GFN1-xTB (tight binding) predicts that In4SbN3 (space group #221) has a mean atomic volume of 18.3 Å³/atom. LDA predicts that dialuminum triselenide (space group #109) has a mean atomic volume of 26.2 Å³/atom. Measurements on Al2Se3 (Cc) find a volume of 24.63 Å³/atom (diffraction). MACE-MPA-0 (machine-learned potential) predicts that Sc3Te2Se (space group #164) ([0001] axis strained uniaxially by -3%) has a mean atomic volume of 23.7 Å³/atom. HSE06+D3 gives BCl (space group #137) (at 1.5 GPa) a mean atomic volume of 20.2 Å³/atom. Measurements on BCl (P42/nmc) at ambient pressure find a volume of 22.29 Å³/atom (diffraction). PET-MAD-S 1.6 (machine-learned potential) predicts that Al2P (space group #12) (remark: doubtful: it relaxed to a cell whose proportions differ from the given one's by over 8%) has a mean atomic volume of 16.9 Å³/atom. r2SCAN+D3(BJ) gives ZrHf2S2Se4 (space group #12) ((001) biaxial strain, ε = -3%) a mean atomic volume of 23.5 Å³/atom. PET-OMat-S (machine-learned potential) gives CaIn2PbI3Br3 (space group P1) a mean atomic volume of 41.9 Å³/atom. HSE06 gives Zn4Si (space group Cmmm) a mean atomic volume of 16.5 Å³/atom. GFN1-xTB (tight binding) gives zincblende SiGe (space group #216) (at 6 GPa) a mean atomic volume of 21.7 Å³/atom. PBEsol predicts that In3RhZr3Ge2 (space group #189) has a mean atomic volume of 19.1 Å³/atom. PET-OMAD-S (machine-learned potential) gives MoW2Ti2Ta (space group #38) a mean atomic volume of 16.0 Å³/atom. PBEsol predicts that PbRh4Li4Si3 (space group #107) has a mean atomic volume of 16.7 Å³/atom. PET-OMat-S (machine-learned potential) predicts that Ta3TiSi2 (space group #42) ((001) biaxial strain, ε = +1.5%) has a mean atomic volume of 16.3 Å³/atom. PET-OMAD-S+D3(BJ) (machine-learned potential) gives CaLi2Na2P2 (space group #166) ([1-100] axis strained uniaxially by -2.4%) a mean atomic volume of 17.7 Å³/atom. PET-OMat-S (machine-learned potential) gives Sn2V5Nb (space group #115) a mean atomic volume of 16.0 Å³/atom. r2SCAN gives ReB2-type ruthenium diboride a mean atomic volume of 8.9 Å³/atom. As measured, RuB2 (Pmmn) has a volume of 8.97 Å³/atom (diffraction).